Simulation summary

Crystal; Symmetry; System; Theory; Volume [Å³ per atom]; measured
monoclinic FeOsO₄; #14; -; r²SCAN+U; 10.7; -
K2NaLaP2; Ibam; -; r²SCAN; 32.6; -
antiperovskite Tb₃InN; -; -; PBE; 22.8; volume = 22.29 Å³/atom (diffraction)
trigonal MnCl₂ (manganous chloride); #164; -; PBE; 22.4; -
orthorhombic TaMo₂B₄; #71; -; r²SCAN; 9.8; -
tetragonal KLaTcO₄; #129; -; r²SCAN; 14.7; -
monoclinic Mn₅Pd₁₄; #12; -; PBE; 15.6; -
hexagonal YIrSn; #189; -; r²SCAN; 21.1; -
Ra2CrWO6; I4/mmm; -; r²SCAN+U; 14.5; -
rhombohedral FeMoO₃(AsO₄); #146; -; r²SCAN; 16.4; -
WMo2Se6; Cmcm; -; r²SCAN+D4; 20.8; -
orthorhombic Pr₂Co₂SiC; #71; -; PBE; 18.1; volume = 18.31 Å³/atom (296 K, diffraction)
orthorhombic CsNO₂ (caesium nitrite); #44; NM calculation; r²SCAN+rVV10; 24.5; -
monoclinic Na₇Co₄O₁₂; #5; -; r²SCAN; 10.1; -
rhombohedral NaTiS₂ (sodium titanium disulfide); #166; -; r²SCAN; 18.0; -
trigonal RbK₂YV₂O₈; #164; -; r²SCAN; 16.6; -
NaIO4; P21/c; -; HSE06; 12.8; NaIO4 (I41/a): volume = 14.18 Å³/atom (diffraction)
BN; P42/mnm; -; vdW-DF-cx; 6.2; BN (F-43m): volume = 5.91 Å³/atom (diffraction)
orthorhombic Cs₂AgCuO₂; #44; -; r²SCAN; 25.8; -
EuPt2In; Cmcm; -; PBE; 21.7; -
tetragonal TmAgTe₂; #113; -; HSEsol; 27.8; -
BaAl2Ge2; I4/mmm; -; r²SCAN; 23.8; volume = 23.56 Å³/atom (diffraction)
monoclinic Sr₂SiSe₄; #14; -; HSEsol; 27.3; -
KRuN; P4/nmm; -; r²SCAN+rVV10; 21.6; -
WCrP2; P63/mmc; -; r²SCAN; 14.4; -
monoclinic Mg₂Mn₃Fe₇O₁₆; #8; -; r²SCAN+U; 10.9; -
CuAuI4; C2/c; -; HSE06; 37.5; -
rhombohedral K₃Au₃Sb₂; #166; -; r²SCAN; 30.6; volume = 29.83 Å³/atom (diffraction)
orthorhombic EuGa₂; #71; -; r²SCAN; 22.4; EuGa2 (Imma): volume = 22.55 Å³/atom (293 K, diffraction)
orthorhombic Rb₂PtAs₂; #65; -; PBE; 31.8; -
trigonal Mg₂NBr; #164; -; r²SCAN; 18.3; -
K2Ni3Te4; R-3m; -; r²SCAN; 29.8; -